At the HSE06@PBE level, CdZnSeTe (R3m) (+1% uniaxial strain along [1-100]) shows a computed energy band gap of 1.49 eV.

At the WC level, W$_{2}$MoCrC$_{4}$ (Pmm2, orthorhombic) (Pmm2 ordered phase, 67% dissimilar pairs) shows a density of states within about 0.4 eV of the Fermi energy of 0.239 states/eV per atom and a configurational energy relative to the ordered Pmm2 structure containing 44% unlike pairs of -8.124 meV atom⁻¹.

As measured, MgZnO2 (alloy, P63mc) has a band gap of 4.5 eV (film). At the PW91 level, MgZnO$_{2}$ (P3m1, trigonal) (under biaxial strain of +1% in the (0001) plane, other dimensions fixed) shows a computed E$_{g}$^dir of 1.673 eV.

According to LAK, a freestanding sheet of germanium monoselenide (uniaxial ΔL/L$_{0}$ = -1.6% along the in-plane direction orthogonal to a shortest lattice vector) (remark: doubtful) has an ionization potential (IP) of 6.27 eV.

According to r²SCAN, scandium orthoaluminate (C2/m, monoclinic) has a CBM effective mass of 1.38 m0.

According to PET-OMat-S (machine-learned potential), zinc-blende boron monophosphide (ε$_{biax}$ = +0.75% in the (001) plane) has a strain energy of 1.358 meV atom⁻¹ and an average in-plane stress (tensile positive) of 2.517 GPa.

According to PBE, AgLiO (P4/mmm, tetragonal) has a density of states within about 0.2 eV of the Fermi energy of 0.109 states/eV per atom, an isotropic shear modulus μ (Hill approximation) of 33.57 GPa, a VRH Young's modulus of 87.96 GPa, an elastic constant C$_{11}$ of 138.6 GPa, an elastic constant C$_{12}$ of 9.80 GPa and an elastic constant C$_{13}$ of 36.54 GPa.

At the HSE06 level, InAlPSb (P-4m2, tetragonal) (using the InAlAsSb cell parameters) shows a computed E$_{g}$^dir of 0.767 eV.

According to PBE, a freestanding sheet of SbVC$_{2}$ has a minimum optical phonon frequency ω$_{min}$ at the Γ point (imaginary modes negative) of 101.5 cm^-1.

At the PBEsol level, Al2InGaO6 (P-3m1) shows a minimum optical phonon frequency ω$_{min}$ at the Γ point (imaginary modes negative) of 97.76 cm^-1, an orientationally averaged electronic relative permittivity ε$_{r}$,∞ of 3.896, an orientationally averaged refractive index in the long-wavelength limit of 1.974 and a birefringence n$_{∥}$ − n$_{⊥}$ relative to the optic axis of -0.068.

According to TPSS, Rb$_{2}$PbClF$_{6}$ (Fm-3m, cubic) (using the Cs$_{2}$PbClF$_{6}$ cell parameters) has a computed energy band gap of 0.00 eV.

At the HSE06@PBE level, CdZn2O3 (Cm) shows a computed energy band gap of 1.57 eV.

At the PBEsol level, AgCd$_{2}$AlS$_{4}$ (Pmn2$_{1}$, orthorhombic) shows a density of 4.460 g/cm³, an average nearest-neighbor distance of 2.355 Å, a lattice parameter a of 8.047 Å, a cell length b of 6.867 Å, a unit-cell edge length c of 6.575 Å and an average nearest-neighbor distance at the 4-coordinate Al site of 2.262 Å.

According to r²SCAN+rVV10, TaReS$_{2}$Te$_{2}$ (P-6m2, hexagonal) has a density of states within about 0.2 eV of the Fermi energy of 0.598 states/eV per atom.

Experimentally, CdSe (P63mc) has a formation enthalpy of -142.3 kJ/mol, or -0.7374 eV/atom (α, 298.15 K, third law evaluation, transpiration vapour pressure). According to PBE, cadmoselite (cadmium(II) selenide) has a ΔH$_{f}$ of -0.62 eV atom⁻¹.

As measured, ZnSc2S4 (Fd-3m) has a band gap of 2.07 eV (powder, diffuse reflectance). According to RPBE, spinel ZnSc$_{2}$S$_{4}$ has a computed energy band gap of 0.60 eV.

At the mBJ level, CsAgO (I4/mmm, tetragonal) (starting from the I4/mmm structure) shows a computed E$_{g}$^dir of 2.590 eV.

At the r²SCAN level, SnCuO$_{2}$ (P4mm, tetragonal) shows a DOS at the Fermi level of 0.358 states/eV per atom and an average Fermi velocity of 3.945 10⁵ m/s.

According to PBEsol, NbZr3O8 (P-4m2) (at 4.5 GPa) has a lattice parameter a of 3.553 Å, a unit-cell edge length c of 10.13 Å, a density of 6.426 g/cm³, an average nearest-neighbor distance of 2.067 Å, a shortest center-to-vertex distance in the O coordination polyhedron of 2.043 Å and a d$_{max}$ from O to its first coordination shell of 2.565 Å.

At the MACE-MPA-0+D3(BJ) (machine-learned potential) level, Ga2Ge4O11 (P-1) shows a V/N of 14.8 Å³ per atom.

According to PBEsol, Mn$_{2}$FePtZn$_{4}$ (Pmmm, orthorhombic) (ε_[100] = -1%, uniaxial) has a V/N of 13.0 Å³ per atom.

At the PBE+D3 level, Sn$_{4}$SSe$_{5}$Te$_{2}$ (P3m1, trigonal) (ε$_{biax}$ = +1% in the (0001) plane) shows a density of states within about 0.4 eV of the Fermi energy of 0.277 states/eV per atom and an average in-plane stress (tensile positive) of 0.807 GPa.

At the PBEsol level, TiTaCo$_{2}$Si$_{2}$ (Pmn2$_{1}$, orthorhombic) (ε_[001] = +1.5%, uniaxial) shows a d$_{max}$ from Ti to its first coordination shell of 2.868 Å and a mean strain normal to the load axis of -0.447 %.

According to PBE, InNO$_{4}$ (P3$_{2}$21, trigonal) (ε_[11-20] = -1%, uniaxial) has a CBM effective mass of 0.33 m0.